DFT results

Task: estimate the LDA+SOC result for a 2D slab of GaSb (gallium antimonide).
Answer: density of electronic states g(E) within roughly 0.2 eV on either side of the Fermi level 0.427 states/eV per atom

Q: What does PBE give for KCuVN2 (potassium copper vanadium nitride) [P-4m2, tetragonal] ([110] axis strained uniaxially by +1%)?
A: The net magnetic moment μ is 0.18 μB/atom.

Task: estimate the MACE-MPA-0 (machine-learned potential) result for InGaAl2Se6 [Pm] (remark: without LO-TO splitting).
Answer: highest optical phonon frequency at Γ 393 cm-1

Task: estimate the PBEsol result for intermetallic Ru2PtAg [P3m1, trigonal] (+3% isotropic strain within the (0001) plane).
Answer: volume 15.1 Å³/atom

Q: What does rev-vdW-DF2 give for SnReSe4 (tin rhenium selenide) [P2/m, monoclinic] (at 0.5 GPa)?
A: The volume is 22.7 Å³/atom.

In experiments on GaAs (F-43m) at ambient pressure, the volume is 22.59 Å³/atom (diffraction).
Q: What does GFN1-xTB (tight binding) give for SC16 GaAs [Pa-3, cubic] (at 2 GPa)?
A: The volume is 21.4 Å³/atom.

Task: estimate the r2SCAN result for Si4GeC3 [P-43m, cubic] ([111] axis strained uniaxially by +1%).
Answer: E_strained − E_unstrained 1.335 meV per atom and uniaxial tensile stress (negative in compression) 3.411 GPa

Q: What does PBE give for MgZnO2 (magnesium zinc oxide) [R-3m, rhombohedral] (+1% isotropic strain within the (0001) plane)?
A: The effective mass of electrons is 0.26 mₑ.

Q: What does r²SCAN+rVV10 give for Nb2Mo2Se5Te3 [Pm] (+1.6% uniaxial strain along [001]) (remark: doubtful: the cell may not be fully relaxed)?
A: The volume is 23.7 Å³/atom.

Task: estimate the PBEsol result for intermetallic Fe3Co2Ni7 [Pmm2, orthorhombic] (+3.6% isotropic strain within the (001) plane).
Answer: unit cell dimension a 3.604 Å, unit cell dimension b 3.617 Å, lattice parameter c 10.01 Å, mass density 8.858 g/cm3, mean distance to the closest neighbouring atom 2.447 Å and smallest first-neighbour distance of iron 2.433 Å

Task: estimate the LDA result for W2Mo2S3Se5 [P3m1, trigonal] (-2% isotropic strain within the (0001) plane).
Answer: mh* (harmonic average over directions) 1.104 mₑ

Task: estimate the PBEsol result for ilmenite-type CaSnO3 (at 3 GPa) (remark: doubtful).
Answer: mh* (harmonic average over directions) 2.056 mₑ